Computed values

We ran PET-OMat-S (machine-learned potential) on intermetallic NiFe [C2/m, no. 12] (+3% [010] uniaxial strain) and found that its volume is 11.4 A^3/atom. Experimentally, unstrained NiFe (P4/mmm) has a volume of 11.49 Å³/atom (diffraction).
We ran GGA-PBE on WC-type molybdenum monocarbide and found that its volume is 10.4 A^3/atom.
When WC-type vanadium mononitride (+2% [1-100] uniaxial strain) is calculated with GFN1-xTB (tight binding), the volume is 7.9 A^3/atom. Experiment gives unstrained VN (Fm-3m) a volume of 8.79 Å³/atom (diffraction).
When Pd3AuCu4 [Pmm2] (-1% uniaxial strain along [001]) is calculated with PET-OMat-S (machine-learned potential), the volume is 13.9 A^3/atom.
When the indium gallium phosphide In3GaP4 [P-43m, no. 215] is calculated with GGA-PBEsol, the volume is 24.0 A^3/atom.
We ran LDA on Sn3STe2 [I4/mmm] and found that its volume is 28.1 A^3/atom.
We ran PBE+D3(BJ) on W2O3Se3 [Cmm2, no. 35] (1 GPa) and found that its volume is 23.7 A^3/atom.
We ran GFN1-xTB (tight binding) on VSi3C4 [P3m1] and found that its volume is 11.1 A^3/atom.
We ran PBE+U on Si3GeO8 [P4/mmm, no. 123] and found that its volume is 8.3 A^3/atom.
We ran LDA on rock-salt InN [Fm-3m] and found that its volume is 12.4 A^3/atom. When InN (P63mc) is measured, the volume is 15.39 Å³/atom (diffraction).
When the niobium chromium nitride Nb3CrN4 [Imm2, no. 44] (6 GPa) is calculated with GGA-PBEsol, the volume is 9.8 A^3/atom.
We ran GGA-PBEsol on alpha-beryllium sulphate and found that its volume is 11.9 A^3/atom. Experimentally, it has a volume of 11.59 Å³/atom (diffraction).
When rock-salt indium(III) phosphide [Fm-3m, no. 225] is calculated with GGA-PBEsol, the volume is 20.3 A^3/atom. As measured, InP (F-43m) has a volume of 25.27 Å³/atom (diffraction).
We ran PET-OMat-S (machine-learned potential) on TaW2Mo [C2/m] (C2/m order with 44% unlike pairs) and found that its volume is 16.5 A^3/atom.
When MnPTe3 [C2/m, no. 12] is calculated with LDA, the volume is 25.4 A^3/atom.
We ran AM05 on Cd2SbCl [R-3m] and found that its volume is 26.2 A^3/atom.
When Rb2MnF6 [Fm-3m] (-0.8% biaxial strain in the (111) plane) is calculated with AM05, the volume is 17.6 A^3/atom. Measurements on unstrained Rb2MnF6 (Fm-3m) find a volume of 16.64 Å³/atom (diffraction).
We ran MACE-MPA-0 (machine-learned potential) on zinc-blende GaP [F-43m] and found that its volume is 20.9 A^3/atom. Experimentally, it has a volume of 20.24 Å³/atom (diffraction).
When Ga4SeS3 [Pm, no. 6] is calculated with GGA-PBEsol (remark: doubtful), the volume is 23.0 A^3/atom.
When intermetallic Ir6AgNi [P-6m2, no. 187] is calculated with GGA-PBEsol, the volume is 14.0 A^3/atom.
When hexagonal InGaO3 [P6_3/mmc, no. 194] is calculated with r²SCAN, the volume is 11.5 A^3/atom. Experiment gives it a volume of 11.42 Å³/atom (diffraction).
When intermetallic Hf2ZrAl [Pmm2, no. 25] (+0.8% (010) biaxial strain) is calculated with GGA-PBE, the volume is 21.4 A^3/atom.
When the titanium hafnium niobium carbide Ti2Hf3Nb2C7 [Imm2, no. 44] (20 GPa) is calculated with GGA-PBEsol, the volume is 10.5 A^3/atom.
When KLaTi2O6 [Amm2] (-0.5% biaxial strain in the (001) plane) is calculated with PET-OMAD-S (machine-learned potential), the volume is 11.9 A^3/atom.
We ran PET-OMAD-S (machine-learned potential) on TaMoGeSi3 [Amm2, no. 38] (-0.75% (001) biaxial strain) and found that its volume is 14.1 A^3/atom.
When wurtzite magnesium telluride is calculated with GGA-PBE, the volume is 34.5 A^3/atom. When it is measured, the volume is 32.42 Å³/atom (diffraction).
We ran GGA-PBE on the magnesium cadmium zinc oxide Mg3CdZn2O6 [Pm, no. 6] and found that its volume is 13.0 A^3/atom.
When Ti3Nb2Ru5 [P2/m] (+0.8% uniaxial strain along [100]) is calculated with GGA-PBEsol, the volume is 14.7 A^3/atom.
When CdPbSSe [R3m] is calculated with GGA-PBE, the volume is 25.1 A^3/atom.
When intermetallic Ti3Hf [P6_3/mmc, no. 194] is calculated with MACE-MPA-0 (machine-learned potential), the volume is 18.4 A^3/atom.
We ran r²SCAN on the titanium tantalum molybdenum silicide Ti2TaMoSi4 [Pmm2, no. 25] and found that its volume is 15.0 A^3/atom.
We ran GGA-PBEsol on Y2GeSiO7 [Cm] and found that its volume is 13.5 A^3/atom.